Calculated properties

crystal; symmetry; functional; bulk modulus [GPa]; measured
carbon dioxide; No. 136; r2SCAN+rVV10; 11; CO2 (Pa-3): bulk modulus = 8 GPa (from measured speeds of sound)